Simulation summary

C13H11ClCuN3 in Cmc21 was studied in r2SCAN+rVV10, where its bulk modulus divided by modulus of rigidity equals 2.52, its v$_{l}$ equals 3.56 km/s, its shear-wave speed c$_{s}$ equals 1.81 km/s, its average acoustic velocity equals 2.03 km/s, its θ$_{Debye}$ equals 283 K and its minimum phonon thermal conductivity equals 0.87 W m⁻¹ K⁻¹. Within r2SCAN+rVV10, Sb$_{2}$Te$_{2}$S in #166 is found to have a bulk modulus divided by modulus of rigidity of 1.59, a v$_{l}$ of 3.14 km/s, a shear-wave speed c$_{s}$ of 1.84 km/s, an average acoustic velocity of 2.04 km/s, a θ$_{Debye}$ of 195 K and a minimum phonon thermal conductivity of 0.39 W m⁻¹ K⁻¹. Within r2SCAN+rVV10, BiSbAs$_{2}$ in #6 (remark: metallic, and in good metals electrons carry most of the heat) is found to have a bulk modulus divided by modulus of rigidity of 1.70, a v$_{l}$ of 3.27 km/s, a shear-wave speed c$_{s}$ of 1.88 km/s, an average acoustic velocity of 2.08 km/s, a θ$_{Debye}$ of 207 K and a minimum phonon thermal conductivity of 0.43 W m⁻¹ K⁻¹. Within r2SCAN, TbIrGe in Pnma (remark: metallic, and in good metals electrons carry most of the heat) is found to have a bulk modulus divided by modulus of rigidity of 2.13, a v$_{l}$ of 4.34 km/s, a shear-wave speed c$_{s}$ of 2.33 km/s, an average acoustic velocity of 2.60 km/s, a θ$_{Debye}$ of 292 K and a minimum phonon thermal conductivity of 0.71 W m⁻¹ K⁻¹. Sc$_{5}$Re$_{2}$C$_{7}$ in #65 was studied in r2SCAN (remark: metallic, and in good metals electrons carry most of the heat), where its bulk modulus divided by modulus of rigidity equals 1.62, its v$_{l}$ equals 7.23 km/s, its shear-wave speed c$_{s}$ equals 4.21 km/s, its average acoustic velocity equals 4.67 km/s, its θ$_{Debye}$ equals 604 K and its minimum phonon thermal conductivity equals 1.6 W m⁻¹ K⁻¹. Within r2SCAN, Mg2InSn3 in P4/mmm (remark: metallic, and in good metals electrons carry most of the heat) is found to have a bulk modulus divided by modulus of rigidity of 5.38, a v$_{l}$ of 3.14 km/s, a shear-wave speed c$_{s}$ of 1.21 km/s, an average acoustic velocity of 1.37 km/s, a θ$_{Debye}$ of 140 K and a minimum phonon thermal conductivity of 0.36 W m⁻¹ K⁻¹. Within r2SCAN, Ni5Cu3 in R-3m (remark: metallic, and in good metals electrons carry most of the heat) is found to have a bulk modulus divided by modulus of rigidity of 2.38, a v$_{l}$ of 5.78 km/s, a shear-wave speed c$_{s}$ of 3.00 km/s, an average acoustic velocity of 3.36 km/s, a θ$_{Debye}$ of 452 K and a minimum phonon thermal conductivity of 1.3 W m⁻¹ K⁻¹. MgAgSb in #216 was studied in r2SCAN, where its bulk modulus divided by modulus of rigidity equals 2.86, its v$_{l}$ equals 3.74 km/s, its shear-wave speed c$_{s}$ equals 1.83 km/s, its average acoustic velocity equals 2.05 km/s, its θ$_{Debye}$ equals 210 K and its minimum phonon thermal conductivity equals 0.49 W m⁻¹ K⁻¹. In the lab, MgAgSb (I-4c2) shows a transverse speed of sound of 1.715 km/s. In the lab, MgAgSb (phase not stated) shows a longitudinal speed of sound of 3708 m/s (polycrystal).